DFT-PBEsol predicts that Ga4Al3PAs6 (R3m) (at 1.5 GPa) has an a-axis lattice constant of 3.962 Å, a c lattice constant of 67.90 Å, a mass per unit volume of 4.536 g/cm³, a ⟨dNN⟩ of 2.417 Å, a minimum first-shell distance around P of 2.355 Å and a longest P–X distance (X = first-shell neighbor) of 2.399 Å. DFT (LDA) gives Nb₅N₆ (No. 193) (-1.5% biaxial strain in the (11-20) plane) an a-axis lattice constant of 5.111 Å, a c lattice constant of 10.11 Å, a mass per unit volume of 7.869 g/cm³, a ⟨dNN⟩ of 2.106 Å, a minimum first-shell distance around Nb of 2.093 Å and a longest Nb–X distance (X = first-shell neighbor) of 2.175 Å. Measurements on unstrained Nb5N6 (P63/mcm) find a = 5.193, c = 10.38 Å (diffraction). DFT-PBEsol predicts that ordered ZnSe₀.₅Te₀.₅ (No. 3) (+2.4% biaxial strain in the (100) plane) has an a-axis lattice constant of 6.964 Å, a b-axis lattice constant of 4.206 Å, a c lattice constant of 9.498 Å, a mass per unit volume of 6.041 g/cm³, a ⟨dNN⟩ of 2.538 Å and a minimum first-shell distance around Te of 2.633 Å. DFT-PBEsol gives Co2NiSi6 (I4/mmm) (+1% biaxial strain in the (001) plane) an a-axis lattice constant of 3.803 Å, a c lattice constant of 15.80 Å, a mass per unit volume of 5.014 g/cm³, a ⟨dNN⟩ of 2.300 Å, a minimum first-shell distance around Ni of 2.330 Å and a longest Ni–X distance (X = first-shell neighbor) of 2.330 Å. DFT-PBE gives Co₂Au₂In₃Al₃ (No. 6) an a-axis lattice constant of 5.371 Å, a b-axis lattice constant of 4.323 Å, a c lattice constant of 7.755 Å, a mass per unit volume of 8.644 g/cm³, a ⟨dNN⟩ of 2.558 Å and a lattice angle β of the conventional cell of 90.71 degrees. DFT-PBEsol gives ordered Zn₀.₅Hg₀.₅Te (No. 115) (+1% biaxial strain in the (001) plane) an a-axis lattice constant of 4.487 Å, a c lattice constant of 6.239 Å, a mass per unit volume of 6.889 g/cm³, a ⟨dNN⟩ of 2.696 Å, a minimum first-shell distance around Zn of 2.657 Å and a longest Zn–X distance (X = first-shell neighbor) of 2.657 Å. DFT-PBEsol gives WO₃ (No. 129) (+2% uniaxial strain along [110]) an a-axis lattice constant of 5.395 Å, a c lattice constant of 3.883 Å, a mass per unit volume of 6.814 g/cm³, a ⟨dNN⟩ of 1.849 Å, a minimum first-shell distance around W of 1.781 Å and a longest W–X distance (X = first-shell neighbor) of 2.101 Å. In experiments on unstrained WO3 (P21/c), the density is 7.16 g/cm³ (specific gravity). In experiments on unstrained WO3 (α (tetragonal), P4/nmm), a = 5.25, c = 3.915 Å (phase stable 720 to 900 C). rev-vdW-DF2 predicts that GaBNP (No. 156) (at 2 GPa) has an a-axis lattice constant of 2.584 Å, a c lattice constant of 8.833 Å, a mass per unit volume of 4.081 g/cm³, a ⟨dNN⟩ of 2.038 Å, a minimum first-shell distance around P of 2.584 Å and a longest P–X distance (X = first-shell neighbor) of 2.754 Å.